DFT results

[OFR2] CaMg2Al6C6 (P-31m): hole mass (harmonic mean over directions) = 0.661 m_e, energy of mixing from MgAl2C2 and CaAl2C2 in the P-3m1 structure = 17.55 meV/atom
[vdW-DF-cx] CaHfF6 (Fm-3m): volume = 19.4 Å³/atom
[r²SCAN+rVV10+SOC] PtNi2Si4 (R-3m), P = 3 GPa: density of states within about 0.2 eV of the Fermi level = 0.252 states/eV per atom
[DFT-r2SCAN] CdInPSe (R3m): volume = 27.2 Å³/atom
[HISS] Ca2VO3 (Immm), +1.6% uniaxial deformation along [010]: calculated band gap = 4.61 eV
[DFT-PBEsol] Cu3AgIn (Cm), P = 10 GPa: volume = 13.4 Å³/atom
[WC] Ca3Zn3BiP2H3 (R3): electron effective mass = 0.44 m_e
[DFT-r2SCAN] Hf3S5Se (Cm): calculated band gap = 1.25 eV [lab value: Hf3S5Se (alloy, P-3m1): band gap 1.73 eV (300 K, optical absorption edge)]
[DFT-PBEsol] EuAgSeF (P4/nmm): volume = 18.8 Å³/atom [lab value: volume 19.89 Å³/atom (293 K, diffraction)]
[DFT-PBEsol] Ba2SrH3O3Br3 (R3) (remark: doubtful: differences from other cells or methods may come from unequal k-meshes, smearings or other settings; without LO-TO splitting): highest zone-center phonon = 3587 cm-1
[DFT-PBEsol] Mg2Sc2Ni (I4/mmm), ε_biax = -2% in the (001) plane: lowest optical phonon at the zone centre (negative if imaginary) = 117.3 cm⁻¹
[DFT-PBEsol] LuPtGe3 (I4mm), on the lattice of LaPtGe3: density of states within about 0.2 eV of the Fermi level = 0.313 states/eV per atom, Drude plasma energy (mean over directions) = 4.773 eV, Drude plasma energy (in the basal plane) = 5.447 eV, Drude plasma energy (along c) = 3.000 eV, resistivity times mean free path, ρλ (mean over directions) = 17.55 10⁻¹⁶ Ω m², resistivity times mean free path, ρλ (in the basal plane) = 13.90 10⁻¹⁶ Ω m²
[HSE06+D3(BJ)] α-AuO2F6, P = 4 GPa: lowest optical phonon at the zone centre (negative if imaginary) = 112.8 cm⁻¹
[DFT-r2SCAN] ordered Mg0.25Hg0.125Zn0.625Se (P3m1), +1.5% uniaxial deformation along [11-20]: calculated smallest direct gap = 1.009 eV
[DFT-HSE06] B2Al4N5P (P3m1): formation energy = -0.76 eV/atom
[DFT-PBEsol] CoPtF6 (R-3), -1.6% biaxial strain in the (10-10) plane: largest spin moment on one atom = 2.582 μB, energy relative to the unstrained cell = 1.682 meV/atom, mean in-plane stress, positive in tension = -1.350 GPa
[DFT-HSE06] PdAl (P2_13), ε_biax = +2% in the (001) plane: lowest optical phonon at the zone centre (negative if imaginary) = 116.3 cm⁻¹
[DFT-HSE06] ZrNbW4 (F-43m) (remark: doubtful: it includes the strain energy of another functional's geometry): formation energy = -0.04 eV/atom
[PBEsol+DMFT] PdTl2Cl6 (Fm-3m): largest lasting moment of a d shell in the paramagnet = 0.030 μB, largest instantaneous moment of a d shell = 1.067 μB
[PBE0] Cd6S2Se3Te (P3m1): calculated band gap = 1.49 eV
[MACE-MPA-0 (machine-learned potential)] Y2RuAgC (P4/mmm): formation energy = -0.41 eV/atom
[PET-OMat-S (machine-learned potential)] CoPt3 (R-3m): lowest optical phonon at the zone centre (negative if imaginary) = 52.40 cm⁻¹
[DFT-r2SCAN] Cs2TiF6 (P-3m1): lowest optical phonon at the zone centre (negative if imaginary) = 56.93 cm⁻¹, mean electronic relative permittivity = 2.359, long-wavelength refractive index (mean over directions) = 1.536, birefringence (extraordinary less ordinary index) = -0.029
[DFT-PBEsol] ordered K0.5Rb0.5HF2 (I422): electron effective mass = 0.54 m_e
[DFT-PBEsol] SrLaAu2P2 (P-3m1): formation energy = -1.01 eV/atom
[DFT-r2SCAN] Ti2In2N (R-3m): lattice constant a = 3.138 Å, lattice constant c = 28.96 Å, density = 6.845 g/cm³, mean distance to the nearest neighbour = 2.390 Å
[DFT-PBEsol] ZrGeO4 (I4_1md): formation energy = -2.50 eV/atom
[DFT (LDA)] B2 LiPd, ε_biax = +1% in the (111) plane (remark: without LO-TO splitting): highest zone-center phonon = 418 cm-1
[DFT-r2SCAN] TaZnSi2 (P4/mmm): density of states within about 0.2 eV of the Fermi level = 0.591 states/eV per atom, Drude plasma energy (mean over directions) = 7.289 eV, Drude plasma energy (in the basal plane) = 6.874 eV, Drude plasma energy (along c) = 8.054 eV, resistivity times mean free path, ρλ (mean over directions) = 7.185 10⁻¹⁶ Ω m², resistivity times mean free path, ρλ (in the basal plane) = 8.011 10⁻¹⁶ Ω m²
[DFT-HSE06] ZnTiN2 (I-42d), ε_biax = +1.5% in the (001) plane: calculated band gap = 2.84 eV
[HISS] Au2Al (Fm-3m): calculated band gap = 0.00 eV [lab value: Au2Al (phase not stated): band gap 0 eV (metallic, no gap)]
[DFT-PBEsol] Ca4IrRh3Ag2 (Cm): bulk modulus = 87 GPa